1. MnO6Pb2W [C2/m, monoclinic], 120° spiral spin structure: PBEsol net spin moment 0.00 Bohr magnetons per atom
2. Mg2O3V [Immm, orthorhombic]: TASK (remark: doubtful) average electron effective mass 1.63 m_0
3. CoInNiSb [Pmma, orthorhombic], biaxial ε∥ = +3%, (100) plane: LDA mean atomic volume 16.5 Å³ per atom
4. CMgZn [F-43m, cubic]: LDA lowest photon energy hν with α ≥ 10 μm⁻¹ 2.220 eV, optical reflectivity at a wavelength of 589 nm 32.48 %, refractive index at 589 nm 3.601, extinction coefficient at 589 nm 0.402, refractive index at 193 nm 2.014, extinction coefficient at 193 nm 2.862
5. PtSbSe [Pmn2_1, orthorhombic]: WC average DOS within approximately ±0.2 eV of the Fermi level 0.501 states/eV per atom
6. HfSe3 [P2_1/m, monoclinic], -1% axial strain in the [100] direction: r2SCAN+D3(BJ) energy relative to the unstrained structure 0.834 meV per atom, longitudinal stress in uniaxial tension (+) or compression (−) -1.090 GPa
7. InNi2Sn [Ama2, orthorhombic], at a pressure of 4 GPa: PET-OMAD-S (machine-learned potential) mean atomic volume 15.4 Å³ per atom
8. MnCu2 [Pnma]: r2SCAN average DOS within approximately ±0.4 eV of the Fermi level 0.475 states/eV per atom, maximum spin magnetic moment on a single atom 3.667 Bohr magnetons
9. CrZn3 [I4/mmm, tetragonal], ferromagnetic (001) planes stacked antiferromagnetically: PBEsol mean atomic volume 13.6 Å³ per atom
10. Cr5Nb3 [Im-3m, cubic]: PET-OMat-S (machine-learned potential) modulus of rigidity (Hill average) 65.34 GPa, VRH-averaged elastic modulus E 176.4 GPa, C11 327.8 GPa, C12 129.7 GPa, C44 49.17 GPa, Poisson's ratio (Voigt–Reuss–Hill average) 0.350
11. MnN2Se2 [C2/m, monoclinic], parallel (FM) spin order: HSE12 calculated electronic band gap 0.00 eV
12. graphite (C) [P6_3/mmc, hexagonal]: r2SCAN+rVV10 mean atomic volume 8.7 Å³ per atom [expt.: volume 8.82 Å³/atom (diffraction)]
13. BaPdBi2 [Cmcm], on the lattice of BaPdSb2: r2SCAN average DOS within approximately ±0.2 eV of the Fermi level 0.280 states/eV per atom
14. C4MoSi2Ta [P3m1, trigonal]: PBEsol mean atomic volume 11.8 Å³ per atom
15. Al5As3PSb [Imm2, orthorhombic], with the lattice vectors of Ga5PAs3Sb: PBEsol modulus of rigidity (Hill average) 37.77 GPa, VRH-averaged elastic modulus E 96.83 GPa, Poisson's ratio (Voigt–Reuss–Hill average) 0.282, longitudinal wave velocity of the polycrystalline aggregate 5.823 km/s, polycrystalline shear wave velocity 3.210 km/s
16. Mn3Sn [Pm-3n, cubic]: HSE06 (remark: not the ground state; doubtful: it includes the strain energy of another functional's geometry) ΔE (vs. P63/mmc phase) 18.01 meV per atom
17. AsSe2 [R-3m, rhombohedral]: OFR2 average DOS within approximately ±0.2 eV of the Fermi level 0.543 states/eV per atom
18. B4Ir2Ti [Immm, orthorhombic]: PET-OMat-S (machine-learned potential) mean atomic volume 9.6 Å³ per atom
19. Co8Ge4Li3Zn [I4/mmm, tetragonal]: HSE06 calculated electronic band gap 0.00 eV
20. F6KSb [Fm-3m, cubic]: WC calculated electronic band gap 5.48 eV
21. CoCu2S4Sn [Fmm2, orthorhombic]: r2SCAN maximum spin magnetic moment on a single atom 2.190 Bohr magnetons
22. Fe3Pd4RuSc8 [I4/mmm, tetragonal], at a pressure of 12 GPa: r2SCAN average DOS within approximately ±0.4 eV of the Fermi level 0.281 states/eV per atom
23. CCa2IrZn [P4/mmm, tetragonal]: r2SCAN mean atomic volume 20.0 Å³ per atom
24. In3Pd12Sn [P4/mmm, tetragonal]: HSE06 heat of formation -0.63 eV atom⁻¹